Simulation summary

* KHg (space group P-1): DFT-PBEsol DOS within ~0.2 eV of E$_F$ 0.456 states/eV per atom
* BiSb3Se3Te3 (space group R3m), +2.4% biaxial strain in the (001) plane, other dimensions held: r²SCAN+D4 calculated minimum vertical band gap 0.194 eV
* InAlO$_3$ (space group R3c): DFT-PBEsol direction-averaged hole mass m$_h$ (harmonic mean) 2.686 m_0, G$_{Hill}$ 101.8 GPa, isotropic Young's modulus in the Voigt–Reuss–Hill (VRH) scheme 257.1 GPa, elastic tensor component C$_{11}$ 375.9 GPa, elastic tensor component C$_{12}$ 155.3 GPa
* Zn$_2$OSe (space group P$\bar{6}$m2), at 6 GPa: DFT-PBE unit cell dimension a 3.702 Å, cell length c 17.27 Å, ρ$_{calc}$ 5.488 g/cm3, mean nearest-neighbor separation 2.188 Å, mean radius of the first coordination shell around the zinc site 2.270 Å
* S (space group P3$_1$21): PET-OMat-S+D3(BJ) (machine-learned potential) (remark: without LO-TO splitting) ω$_{max}$(Γ) 455 cm⁻¹; vs measured: S (orthorhombic (rhombic), Fddd): highest zone-centre phonon = 473 cm⁻¹ (polycrystal, 300 K, Raman-active Ag internal mode, Raman scattering)
* RbBe$_2$BO$_3$F$_2$ (space group R32): DFT-r2SCAN lowest optical phonon frequency at Γ (imaginary shown as negative) 75.28 cm⁻¹, average ε$_∞$ 2.162, directionally averaged long-wavelength refractive index 1.470, refractive index difference n$_e$ − n$_o$ -0.071; vs measured: size of the birefringence = 0.073 (at 694.3 nm)
* CaGaGeH (space group P3m1): WC m$_e$* 0.21 m_0
* Li4AgBr5 (space group I4/mmm): PET-MAD-S 1.6 (machine-learned potential) bulk modulus 33 GPa
* B$_7$N$_2$P$_3$As$_2$ (space group Imm2): DFT-PBEsol G$_{Hill}$ 153.5 GPa, isotropic Young's modulus in the Voigt–Reuss–Hill (VRH) scheme 361.2 GPa, ν (Hill average) 0.177, Vickers hardness (empirical model) 23.18 GPa, polycrystalline longitudinal sound velocity 9.934 km/s, aggregate shear-wave velocity V$_S$ 6.226 km/s
* alpha-quartz GeO$_2$: rigid-ion Morse (force field) elastic tensor component C$_{44}$ 19.77 GPa, ν (Hill average) -0.145, polycrystalline longitudinal sound velocity 3.307 km/s, aggregate shear-wave velocity V$_S$ 2.482 km/s, Θ$_D$ (elastic) 310.9 K; vs measured: C44 = 38.6 GPa (single crystal, Brillouin scattering), longitudinal speed of sound = 4.1 km/s (α-quartz, polycrystal), transverse speed of sound = 2.55 km/s (α-quartz, polycrystal); GeO2 (amorphous): Poisson's ratio = 0.209 (298 K); GeO2 (tetragonal, P42/mnm): Debye temperature = 870 K
* layered hexagonal AlN, +1.2% uniaxial strain along [0001]: B3LYP calculated electronic band gap 5.08 eV; vs measured: unstrained AlN (adamantine, P63mc): band gap = 6.2 eV (300 K)
* CsNbO$_3$ (space group Amm2): DFT-PBEsol (remark: doubtful: it relaxed to a cell whose proportions differ from the given one's by over 8%) calculated minimum vertical band gap 4.224 eV
* Sb$_2$TiScO$_6$ (space group Pmm2): DFT-PBEsol enthalpy of formation -2.22 eV per atom
* LaCoInGa (space group Cmmm): vdW-DF enthalpy of formation -0.31 eV per atom
* AuCd (space group P$\bar{6}$m2): revPBE (remark: doubtful) avg. Fermi velocity v$_F$ 12.18 10⁵ m/s
* Ag (space group I4/mmm): EAM (force field) mean atomic volume 17.6 Å³/atom; vs measured: Ag (Fm-3m): volume = 17.05 Å³/atom (293 K, diffraction)